Within HSE06@PBE, Mg5Cd3S8 (P-4) (+1% uniaxial strain along [100], other dimensions held) is found to have a calculated band-gap energy of 3.43 eV. Within r2SCAN meta-GGA, MoOS (F-43m) is found to have a calculated band-gap energy of 0.87 eV. HfO2 (Pca21) (+1.6% uniaxial strain along [010]) was studied in rev-vdW-DF2, where its calculated band-gap energy equals 4.39 eV. When unstrained HfO2 (phase not stated) is measured, the band gap is 5.65 eV (indirect). Na2Te3 (Cmce) was studied in r²SCANh, where its calculated band-gap energy equals 1.03 eV. cesium hexachlorotitanate (Fm-3m) (at 6 GPa) was studied in HSE06 hybrid DFT, where its calculated band-gap energy equals 3.48 eV. In the lab, Cs2TiCl6 (Fm-3m) shows an optical gap of 2.54 eV (film, optical absorption onset). Zr3SiO8 (P2/m) (at 10 GPa) was studied in GGA-PBEsol, where its calculated band-gap energy equals 2.79 eV. Au4Zn (R-3m) (+1.2% biaxial strain in the (0001) plane) was studied in GGA-PBE, where its calculated band-gap energy equals 0.00 eV. Within GGA-PBE, ordered AlAs0.8Sb0.2 (R3m) is found to have a calculated band-gap energy of 0.65 eV. hawleyite (cadmium(II) sulfide) (at 4 GPa) was studied in GW (G0W0 from PBE), where its calculated band-gap energy equals 2.08 eV. Measurements on CdS (cubic, F-43m) at ambient pressure find a band gap of 2.5 eV (298 K). Within PBEsol0, Ga3As2Sb (I-4m2) is found to have a calculated band-gap energy of 1.40 eV. A sheet of Bi2Sb2SeTe5 was studied in HSE03, where its calculated band-gap energy equals 0.95 eV. GaInSTe (Fmmm) was studied in HSE06 hybrid DFT, where its calculated band-gap energy equals 0.48 eV. Within DFT-LDA, ordered Sn0.5Ge0.5Se2 (P-3m1) (under uniaxial strain of -2.4% in the [0001] direction) is found to have a calculated band-gap energy of 0.00 eV. A sheet of MoNbS4 (uniaxially strained in-plane by -0.75%, normal to a shortest lattice vector) was studied in PW91, where its calculated band-gap energy equals 0.00 eV. Within GGA-PBEsol, Pb5OS4 (I4/mmm) is found to have a calculated band-gap energy of 0.00 eV. Within GGA-PBEsol, a sheet of TiSe2 is found to have a calculated band-gap energy of 0.42 eV. Within GGA-PBE, ordered ZnS0.75Te0.25 (Cm) (biaxial ε∥ = -3%, (001) plane) is found to have a calculated band-gap energy of 0.60 eV. Within HSEsol, ordered PbSe0.875Te0.125 (C2/m) (biaxial ε∥ = -2%, (100) plane) is found to have a calculated band-gap energy of 0.35 eV. Within WC, BSb (F-43m) is found to have a calculated band-gap energy of 0.68 eV. MoWS2Se2 (P-6m2) (at 2 GPa) was studied in PBE0, where its calculated band-gap energy equals 1.64 eV. In the lab, MoWS2Se2 (alloy, P63/mmc) shows an optical gap of 1.74 eV (nanostructure, UV-Vis absorbance). Within GGA-PBEsol, a sheet of WTaS2Se2 (in-plane εxx = εyy = +0.5%) is found to have a calculated band-gap energy of 0.00 eV. Within PBE0, Ga4TeSeS2 (P3m1) (biaxial ε∥ = -2%, (0001) plane) is found to have a calculated band-gap energy of 1.60 eV. InAlSb2 (P-4m2) (+1% uniaxial strain along [100], other dimensions held) was studied in GW (G0W0 from LDA), where its calculated band-gap energy equals 0.86 eV. Within GGA-PBE, ordered Hf0.5Ti0.5Ge (Pmma) (biaxial ε∥ = +1%, (001) plane) is found to have a calculated band-gap energy of 0.00 eV.